Task: estimate the r2SCAN+rVV10 result for AlInSe2 (I4/mcm).
Answer: volume per atom 25.1 Å³ per atom

Task: estimate the r2SCAN result for Y3Rh2Ge (Pnma).
Answer: volume per atom 22.4 Å³ per atom

Task: estimate the r2SCAN result for Y2CaBa2C3 (P-1).
Answer: volume per atom 30.6 Å³ per atom

Q: What does HSE06 give for HgW6O18 (Pmc21)?
A: The volume per atom is 14.5 Å³ per atom.

Task: estimate the r2SCAN+U+rVV10 result for CoB4O6F2 (P-3).
Answer: volume per atom 9.0 Å³ per atom

Q: What does r2SCAN give for NdZn11 (I41/amd)?
A: The volume per atom is 15.5 Å³ per atom.
When it is measured, the volume is 16.07 Å³/atom (diffraction).

Task: estimate the r2SCAN+rVV10 result for SnBiF5 (Pbca).
Answer: volume per atom 15.2 Å³ per atom

Q: What does r2SCAN+rVV10 give for CuNbSiSb (Cmcm)?
A: The volume per atom is 17.9 Å³ per atom.

Task: estimate the r2SCAN+rVV10 result for Mo3IrTe5 (C2/m).
Answer: volume per atom 24.7 Å³ per atom

Q: What does r2SCAN+rVV10 give for SnIn4Sb2Se (I-42m)?
A: The volume per atom is 33.6 Å³ per atom.

Q: What does r2SCAN+rVV10 give for AuPdGd2Se5 (P-1)?
A: The volume per atom is 23.1 Å³ per atom.

Q: What does SCAN give for AlLa3O (Pm-3m)?
A: The volume per atom is 25.4 Å³ per atom.

Q: What does r2SCAN+rVV10 give for BiBaCs (P4/nmm)?
A: The volume per atom is 53.8 Å³ per atom.

Task: estimate the r2SCAN result for CaNiN2 (P4/mmm).
Answer: volume per atom 14.2 Å³ per atom

Q: What does r2SCAN+U give for Mg2FeRuO6 (R3)?
A: The volume per atom is 10.2 Å³ per atom.

Task: estimate the r2SCAN+rVV10 result for InScPt2Te5 (C2/m).
Answer: volume per atom 26.1 Å³ per atom

Q: What does r2SCAN+rVV10 give for ZrNbMn4 (R3m)?
A: The volume per atom is 15.5 Å³ per atom.

Task: estimate the r2SCAN+U result for Ta2MnBa3O9 (P-3m1).
Answer: volume per atom 14.1 Å³ per atom

Task: estimate the r2SCANh result for PdWO4 (Cmmm).
Answer: volume per atom 13.5 Å³ per atom

Task: estimate the r2SCAN+U+rVV10 result for CrAuF7 (P2_1).
Answer: volume per atom 12.7 Å³ per atom

Q: What does r2SCAN+U give for Fe6Ni3TeO15 (R3)?
A: The volume per atom is 10.3 Å³ per atom.

Task: estimate the r2SCAN result for Ba3O4 (Cmcm).
Answer: volume per atom 19.9 Å³ per atom

Task: estimate the r2SCAN result for Co2B (Fddd).
Answer: volume per atom 8.6 Å³ per atom
Experimentally, Co2B (I4/mcm) has a volume of 8.85 Å³/atom (diffraction).

Q: What does r2SCAN+U+rVV10 give for PbAlO4B (Pnma)?
A: The volume per atom is 11.4 Å³ per atom.
Experimentally, it has a volume of 11.33 Å³/atom (diffraction).